First-principles data

| formula | symmetry | system | functional | remark | result | experiment |
|---|---|---|---|---|---|---|
| Mg2MnRuAl2 | Cmmm | - | MACE-MPA-0 (machine-learned potential) | - | largest normal-mode wavenumber at the simulation cell's Brillouin-zone center 340.8 cm^-1; ΔE<sub>mix</sub> vs. Pmmm MgRuAl and Pmmm MgMnAl -40.18 meV/atom | - |
| SnGe<sub>5</sub>Si<sub>2</sub> | #35 | (001) plane strained biaxially by +4.5% | r2SCAN | - | mean atomic volume 25 Å³ per atom | - |
| BaLaAu<sub>2</sub>As<sub>2</sub> | #164 | keeping the BaLaNi<sub>2</sub>As<sub>2</sub> lattice | SCAN | - | average DOS within approximately ±0.2 eV of the Fermi level 0.297 states/eV per atom | - |
| ScTlGeI6 | P312 | - | r2SCAN | - | mean atomic volume 42 Å³ per atom | - |
| SnPb3S2Se2 | Cm | - | MACE-MPA-0 (machine-learned potential) | - | E<sub>f</sub> -0.5 eV atom⁻¹ | - |
| Ba<sub>4</sub>Hf<sub>3</sub>TiO<sub>12</sub> | #38 | - | MACE-MPA-0 (machine-learned potential) | without LO-TO splitting | highest Γ-point phonon frequency 722 cm^-1 | - |
| WC-type MoP | - | +2.4% [1-100] uniaxial strain | rVV10 | without LO-TO splitting | highest Γ-point phonon frequency 385 cm^-1 | unstrained MoP (P-6m2): highest zone-centre phonon 409 cm⁻¹ (single crystal, Raman at room temperature) |
| wurtzite GaP | P63mc | +1.5% biaxial strain in the (10-10) plane, other dimensions held | PBEsol | without LO-TO splitting | highest Γ-point phonon frequency 350 cm^-1 | unstrained GaP (zincblende, F-43m): highest zone-centre phonon 365 cm⁻¹ (quoted experimental phonon frequency) |
| Zn2HfSnO6 | P21/c | - | PBEsol | - | hole eff. mass (directional harmonic avg.) 1.385 m0; isotropic shear modulus μ (Hill approximation) 85.24 GPa; Hill-averaged Young's modulus 222.2 GPa; largest normal-mode wavenumber at the simulation cell's Brillouin-zone center 709.8 cm^-1; polycrystalline Poisson's ratio ν (Hill average) 0.303; longitudinal sound velocity v<sub>l</sub> (polycrystalline) 6.209 km/s | - |
| ZnCdO<sub>2</sub> | #123 | - | HSE06 | without LO-TO splitting | highest Γ-point phonon frequency 488 cm^-1 | - |
| Cs2LiInCl6 | P-3m1 | -0.75% uniaxial strain along [1-100] | DD-r²SCANH+SOC | - | computed band-gap energy 7.2 eV | - |
| Zn6GeO8 | Fm-3m | - | PBEsol | - | mean atomic volume 10 Å³ per atom | - |